Simulation summary

Task: estimate the PBEsol result for a neutral vacant Y site (Va_Y) in scandium yttrium nitride Sc2YN3 (space group #164) (supercell of 24 atoms).
Answer: density of states within about 0.4 eV of the Fermi level 0.352 states/eV per atom

Q: What does AM05 give for YTaO4 (space group Cmmm)?
A: The calculated band gap is 2.6 eV.
Experiment gives YTaO4 (P2/c) an optical gap of 5.1 eV (at an unstated temperature, from absorption and luminescence, on a powder).

Q: What does PBEsol give for Sn substituting for As (site 5 of 5) in Ga3Al3PAs5 (space group P3m1) (20% Sn) (remark: doubtful)?
A: The net spin moment of the cell is 0.279 μB and the largest spin moment on one atom is 0.157 μB.

Task: estimate the PBE result for AlBAs2 (space group #115).
Answer: lattice constant a 3.684 Å and lattice constant c 5.463 Å

Task: estimate the PBEsol result for a neutral vacant Mg site (Va_Mg) in antifluorite dimagnesium germanide (24-atom host supercell, Ge-rich regime) (remark: doubtful).
Answer: formation energy 1.3 eV

Task: estimate the r2SCAN+D3(BJ) result for Re substituting for W (Re_W) (site 3 of 4) in ordered WS1.5Se0.5 (space group #25) (substituted fraction x = 1/8).
Answer: lattice constant a 3.208 Å, lattice constant b 12.55 Å, lattice constant c 5.552 Å, mean distance from the doped site to its 6 nearest neighbours 2.397 Å and change in volume per atom -0.004 %

Task: estimate the PET-MAD-S 1.6 (machine-learned potential) result for TaNb4C3N2 (space group #38).
Answer: volume 11 Å³/atom

Q: What does MACE-MPA-0 (machine-learned potential) give for ordered Si1.5Ge0.5C (space group #119) (remark: doubtful: it relaxed to a cell whose proportions differ from the given one's by over 8%)?
A: The shear modulus (Hill average) is 65.56 GPa, the Young's modulus (Hill average) is 170.7 GPa, the elastic constant C11 is 243.8 GPa, the elastic constant C12 is 69.62 GPa, the elastic constant C13 is 111.0 GPa and the elastic constant C33 is 226.0 GPa.